Simulation summary

BEEF-vdW predicts that Y2ScInN4 [P4/mmm] ((001) plane strained biaxially by -1.5%, remaining dimensions unchanged) has a lowest optical phonon at the zone centre (negative if imaginary) of -187.9 cm⁻¹.
r2SCAN meta-GGA predicts that TaAl2 [Cmmm] has a density of states within about 0.2 eV of the Fermi level of 0.418 states/eV per atom.
GGA-PBEsol gives SrAgSi3 [I4mm] ((110) biaxial strain, ε = -1.2%) a lowest optical phonon at the zone centre (negative if imaginary) of 98.38 cm⁻¹.
HSEsol predicts that scandium orthovanadate (ScVO4) [P2/c] (at p = 3 GPa) has a calculated smallest direct gap of 3.541 eV. In the lab, ScVO4 (I41/amd) at ambient pressure shows an optical gap of 3.49 eV (77 K, lowest band of the luminescence excitation spectrum).